Simulation summary

With PBEsol, we obtain for Mn3Ge (Pm-3n) (-1% uniaxial strain along [001]) a calculated VBM–CBM gap of 0.0 eV. In the lab, unstrained Mn3Ge (phase not stated) shows a band gap of 0 eV (a metal, no gap).
With HSE06@PBE, we obtain for a freestanding sheet of ordered SnS0.5Te0.5 (in-plane ε_xx = ε_yy = +2%) a calculated VBM–CBM gap of 1.0 eV.
Calculations on delafossite AlAgO2 (R-3m) with PBE yield a calculated VBM–CBM gap of 1.4 eV. When it is measured, the band gap is 3.2 eV (3-layer polytype, powder, diffuse reflectance).
With PBEsol, we obtain for VN (F-43m) a ρ of 5.127 g/cc, an average nearest-neighbor distance of 1.897 Å, a lattice parameter along the a axis of 4.382 Å and a shortest V–X distance (X any atom) of 1.897 Å. As measured, VN (B1 rock-salt, Fm-3m) has a density of 6.102 g/cm³ (calculated from X-ray lattice constant).
With LDA, we obtain for WVSi2 (Pmmm) a lowest optical phonon frequency at Γ (imaginary shown as negative) of -137.3 1/cm.
With PBE, we obtain for InGaSbBr (P3m1) (remark: doubtful: it includes the strain energy of another functional's geometry) a formation enthalpy of -0.2 eV per atom.
Calculations on VRbO2 (P4/mmm) with PBE yield a formation enthalpy of -0.7 eV per atom.
With PBE, we obtain for PbCdTe2 (R-3m) a G_H of 17.41 GPa, a Hill Young's modulus E_H of 45.96 GPa, an elastic tensor component C11 of 65.09 GPa, an elastic tensor component C12 of 30.79 GPa, an elastic tensor component C13 of 32.24 GPa and an elastic tensor component C33 of 61.82 GPa.
Calculations on Sn3TiS4Se4 (Cm) with r2SCAN yield a formation enthalpy of -0.7 eV per atom.
With PBE, we obtain for Fe6PtGe (P4/mmm) (-2.4% uniaxial strain along [001]) a net spin moment of 1.8 Bohr magnetons per atom.
Calculations on Co2NBr (P3m1) with r2SCAN yield a density of states N(E) averaged over approximately E_F ± 0.2 eV of 0.469 states/eV per atom, a mean Fermi speed of 2.274 10⁵ m/s, a spin polarization near the Fermi level of 82.68 % and a maximum atom-resolved spin moment of 1.972 μB.
Calculations on Ge2SbAsTe5 (P3m1) ((0001) biaxial strain, ε = -0.75%) with rev-vdW-DF2 yield an energy difference ΔE with respect to the unstrained lattice of 0.851 meV per atom and a mean in-plane stress σ_∥ (positive = tensile) of -0.624 GPa.
With PBEsol, we obtain for ordered FeSn0.25Ge1.75 (Amm2) a net spin moment of 0.4 Bohr magnetons per atom.
Calculations on GeSbCl (P3m1) with PBEsol yield a ρ of 4.944 g/cc, an average nearest-neighbor distance of 2.777 Å, a lattice parameter along the a axis of 4.084 Å, a unit cell dimension c of 5.346 Å and an avg. NN distance at the Ge site (6 neighbors) of 2.846 Å.
With GLLB-SC, we obtain for MgB2ZrO6 (R-3) ((0001) biaxial strain, ε = -2.25%) a conduction-band effective mass of 2.37 m_0.
Calculations on MgIr3N (Pm-3m) with PET-OMat-S (machine-learned potential) yield a lowest optical phonon frequency at Γ (imaginary shown as negative) of -153.7 1/cm.
Calculations on HgPbSTe (Pmm2) with PET-OMAD-S (machine-learned potential) yield a G_H of 16.50 GPa, a Hill Young's modulus E_H of 41.93 GPa, a Poisson's ratio from the Hill-averaged bulk and shear moduli of 0.271, a longitudinal wave velocity of the polycrystalline aggregate of 2.559 km s⁻¹, a polycrystalline transverse sound velocity of 1.435 km s⁻¹ and an elastic Debye temperature θ_D of 154.1 K.
Calculations on Ni2Co3Al3 (P4mm) with PBEsol yield a density of states N(E) averaged over approximately E_F ± 0.2 eV of 0.956 states/eV per atom, a spin polarization near the Fermi level of -50.23 % and a maximum atom-resolved spin moment of 1.221 μB.
Calculations on NiPtFeMn (Pmmm) (-1.5% [001] uniaxial strain) with PBEsol yield a lattice parameter along the a axis of 3.660 Å, a lattice constant b of 3.682 Å, a unit cell dimension c of 3.625 Å, a ρ of 12.39 g/cc, an average nearest-neighbor distance of 2.576 Å and a smallest first-neighbour distance of platinum of 2.576 Å.
Calculations on PtNbSSe3 (P3m1) (fixed VPtSSe3 cell) with PBE+D3(BJ) yield a density of states N(E) averaged over approximately E_F ± 0.2 eV of 0.523 states/eV per atom.
Calculations on Ge3Si (P63mc) (+3% shear strain between [0001] and [1-100]) with PW91 yield a calculated smallest direct gap of 0.175 eV.
With PBE, we obtain for LuLaO3 (P-3m1) (under an applied pressure of 3 GPa) a volume per atom of 14 Å³ per atom.
Calculations on BiCuO2 (P4mm) with PBE+D3(BJ) yield a formation enthalpy of -0.7 eV per atom.
Calculations on NbNaO2S (P4/mmm) with PBEsol yield a volume per atom of 15 Å³ per atom.